Computed values

PbZrO₃ [Cmcm], [100] axis strained uniaxially by +2.4% | r²SCAN | volume: 14 Å^3/atom; vs observed: unstrained PbZrO3 (Pbam): volume = 14.27 Å³/atom (100 K, diffraction)
ordered Cd₀.₅Zn₀.₅S [R3m], -2% equibiaxial strain in (0001) | HSE06@PBE | theoretical minimum direct band gap: 2.215 eV
CrNbCN [R3m] | LDA | net magnetic moment μ: 0.4 μB per atom
cubic antiperovskite Ba₃NSb | r²SCAN | volume: 33 Å^3/atom
AuCuSnBi [P3m1], +1% equibiaxial strain in (112̄0) | PBE | lowest ω_opt(Γ) (< 0 if imaginary): 66.20 cm-1
Fe₄C [Pm3̄m], ferromagnetic configuration | LDA | crystallographic density D_x: 7.888 g/cm3
ordered ZnS₀.₅Se₀.₅ [P3m1], +3% biaxial strain in (0001), no Poisson relaxation | AM05 | m_h* (harmonic average over directions): 0.354 m₀
PbZrO2Se [P4/mmm] | PBEsol | volume: 19 Å^3/atom
Li₈GeO₆ [R3̄], -0.8% equibiaxial strain in (0001) | PBE | electron effective mass: 0.66 m₀
CuPt-ordered In₀.₅Ga₀.₅Sb, uniaxial strain ∥ [112̄0]: +2%, transverse dimensions constant | PBEsol | average nearest-neighbor distance ⟨d_NN⟩: 2.704 Å | minimum first-shell distance around In: 2.790 Å | maximum distance from In to its first-shell neighbors: 2.830 Å
ordered LiCl₀.₇₅Br₀.₂₅ [C2/m], +1.2% equibiaxial strain in (010) | PBE0@PBE | theoretical minimum direct band gap: 7.471 eV
Pt₃Pd₃GeSi₂ [P6̄2m] | PBEsol (remark: doubtful: it includes the strain energy of another functional's geometry) | E_f: -0.6 eV/atom
ordered Sn₀.₄₃₇₅Ge₀.₁₈₇₅Si₀.₃₇₅ [Pm], +3% equibiaxial strain in (010) | r²SCAN | electronic density of states near the Fermi level (within about 0.4 eV): 0.161 states/eV per atom | strain energy E_s: 17.98 meV atom⁻¹ | average of the two in-plane principal stresses (tension taken as positive): 3.517 GPa
AgLiO [P4/mmm], P = 2.5 GPa | PBE | electronic density of states near the Fermi level (within about 0.2 eV): 0.110 states/eV per atom
ordered WS₀.₇₅SeTe₀.₂₅ [P3m1], P = 1 GPa | r²SCAN+D3(BJ) | ΔV/V: -2.056 %
Ce4AuPdCu2 [Pmmm] | PET-OMat-S (machine-learned potential) (remark: without LO-TO splitting) | highest-frequency Γ mode without LO–TO splitting: 176 cm-1
SiGe [Cm], -0.8% biaxial strain in the (010) plane | GFN1-xTB (tight binding) (remark: without LO-TO splitting) | highest-frequency Γ mode without LO–TO splitting: 434 cm-1; vs observed: Si0.5Ge0.5 (diamond-type random alloy, Fd-3m): highest zone-centre phonon = 490 cm⁻¹ (film, 300 K, Raman scattering)
ordered CuTe₀.₅Se₀.₅ [P3m1] | PBE | E_f: -0.1 eV/atom
ordered In₀.₅Ga₀.₅Se [P6̄m2] | AM05 (remark: doubtful: it includes the strain energy of another functional's geometry) | E_f: -0.5 eV/atom
YAlGa₂N₄ [I4̄] | PBEsol | volume: 13 Å^3/atom
ordered Ru₂Ge₀.₅Si₀.₅ [P6̄m2] | MACE-MPA-0 (machine-learned potential) | lowest ω_opt(Γ) (< 0 if imaginary): -93.24 cm-1
MoRe3S4Te4 [R3m] | SevenNet-l3i5 (machine-learned potential) | volume: 22 Å^3/atom
rhombohedral GeTe | PBEsol | G_H: 30.30 GPa | Young's modulus (Voigt–Reuss–Hill average): 73.00 GPa | C11: 99.98 GPa | C12: 18.45 GPa | C13: 24.12 GPa; vs observed: shear modulus = 20 GPa (resonant ultrasound spectroscopy at room temperature), Young's modulus = 50.9 GPa (resonant ultrasound spectroscopy at room temperature)
Pb₂FeTaO₆ [P4/mmm], in the Ba₂FeTaO₆ lattice | PBE | net magnetic moment μ: 0.4 μB per atom